First-principles data

| Crystal | Symmetry | Case | Method | Remark | Result | experimental value |
|---|---|---|---|---|---|---|
| Cs₂TiF₆ | P3̄m1 | ε_[11̄00] = -2.4%, uniaxial | DFT-PBEsol | - | atomic volume 18.0 Å3/atom | unstrained Cs2TiF6 (P-3m1): volume = 18.59 Å³/atom (295 K, diffraction) |
| ScInAl2O6 | R32 | R32 order with 100% unlike pairs | DFT (LDA) | doubtful: it includes the strain energy of another functional's geometry | formation energy -3.07 eV per atom | - |
| AlB3P4 | P-43m | +3% uniaxial strain along [111] | MACE-MPA-0 (machine-learned potential) | - | atomic volume 13.6 Å3/atom | - |
| ordered Sc₀.₅Ga₀.₅N | R3̄m | +0.5% equibiaxial strain in (101̄0) | GW (G0W0 from PBE) | - | calculated band-gap energy 2.59 eV | - |
| FePtNi2 | Pmma | - | r2SCAN+rVV10 | - | density of states N(E) averaged over approximately E_F ± 0.2 eV 0.563 states/eV per atom; near-E_F spin polarization -55.20 %; maximum local spin moment 3.289 μB | - |
| RbFeCl₃ | P6₃/mmc | (0001) biaxial strain, ε_∥ = +2%, ε_⊥ = 0 | DFT-r2SCAN | - | average nearest-neighbor distance ⟨d_NN⟩ 2.712 Å; minimum distance from Cl to its nearest neighbors 2.482 Å; maximum distance from Cl to its first-shell neighbors 2.482 Å | - |
| MgLiBi | P4/nmm | - | PET-OMat-S (machine-learned potential) | without LO-TO splitting | top zone-centre optical mode 319 1/cm | - |
| Pt4GeSi3 | Pm | -2.4% uniaxial strain along [100] | DFT-PBE | - | density of states N(E) averaged over approximately E_F ± 0.2 eV 0.233 states/eV per atom; strain energy 5.122 meV per atom; uniaxial normal stress (compression negative) -4.318 GPa | - |
| PbSnO2Se | P4/mmm | - | DFT-PBE | - | mass per unit volume 7.655 g/cm3; average nearest-neighbor distance ⟨d_NN⟩ 2.388 Å; lattice parameter along the a axis 4.183 Å; cell parameter along the c axis 5.415 Å; average nearest-neighbor distance at the 4-coordinate Sn site 2.092 Å | - |
| Pt₃Au | Pm3̄m | - | DFT-PBEsol | - | mass per unit volume 21.00 g/cm3; average nearest-neighbor distance ⟨d_NN⟩ 2.797 Å; lattice parameter along the a axis 3.955 Å; average nearest-neighbor distance at the 12-coordinate Pt site 2.797 Å | - |
| BN | F-43m | -1.6% biaxial strain in the (001) plane | DFT-PBE | - | mass per unit volume 3.552 g/cm3; average nearest-neighbor distance ⟨d_NN⟩ 1.556 Å; minimum distance from N to its nearest neighbors 1.556 Å; maximum distance from N to its first-shell neighbors 1.556 Å; ε_zz (z normal to the (001) plane) 0.683 % | unstrained BN (c-BN, diamond-like, F-43m): density = 3.43 g/cm³ |
| Co | Fd3̄m | - | CHGNet 0.3.0 (machine-learned potential) | - | frequency of the lowest Γ-point optical mode (negative values denote imaginary frequencies) -171.7 1/cm | - |
| Ti₂CSi | Pmmn | - | DFT-PBE | - | formation energy -0.59 eV per atom | - |
| TlGaPAs | Pmm2 | +2% strain along [001], no Poisson relaxation | DFT (LDA) | - | frequency of the lowest Γ-point optical mode (negative values denote imaginary frequencies) 52.59 1/cm | - |
| Cs₃MnF₇ | P4/mbm | - | DFT-r2SCAN | - | net magnetic moment μ 0.27 μB per atom | - |
| BaSrHf2O6 | Pmm2 | at 3 GPa | GLLB-SC | - | conduction-band effective mass 0.54 mₑ | - |
| MgZn₂O₃ | P6₃mc | at a pressure of 12 GPa | PW91 | - | conduction-band effective mass 0.24 mₑ | - |
| NiZnSn₂ | P3̄m1 | at a pressure of 5 GPa | DFT-PBEsol | - | atomic volume 17.8 Å3/atom | - |
| ordered Hf₀.₂₅Zr₀.₇₅N | P4/mmm | - | PET-MAD-S 1.6 (machine-learned potential) | - | formation energy -1.96 eV per atom | - |
| ordered HgS₀.₈Te₀.₂ | I4̄m2 | - | PET-OMat-S (machine-learned potential) | - | elastic stiffness coefficient c44 13.85 GPa; isotropic Poisson ratio (VRH) 0.373; longitudinal wave velocity of the polycrystalline aggregate 2.918 km s⁻¹; transverse wave speed c_T in a polycrystalline solid 1.313 km s⁻¹; elastic Debye temperature θ_D 143.8 K | - |
| InS | P6̄m2 | - | PBE+D3(BJ) | - | atomic volume 26.2 Å3/atom | InS (Pnnm): volume = 23.29 Å³/atom (diffraction) |
| Ga2Al2AsSb3 | R3m | -2.25% uniaxial strain along [0001] | DFT-r2SCAN | - | reciprocal of the direction-averaged inverse hole effective mass 0.141 mₑ | - |
| ordered Sn₀.₂₅Si₀.₇₅O₂ | C2/m | (010) biaxial strain, ε_∥ = -3%, ε_⊥ = 0 | DFT-PBE | - | conduction-band effective mass 0.40 mₑ | - |
| CdZn3O4 | Cm | - | DFT-PBE | - | lattice parameter along the a axis 10.88 Å; unit-cell parameter b 6.751 Å; cell parameter along the c axis 7.981 Å; mass per unit volume 5.743 g/cm3; average nearest-neighbor distance ⟨d_NN⟩ 2.029 Å; lattice angle β of the conventional cell 132.7 deg | - |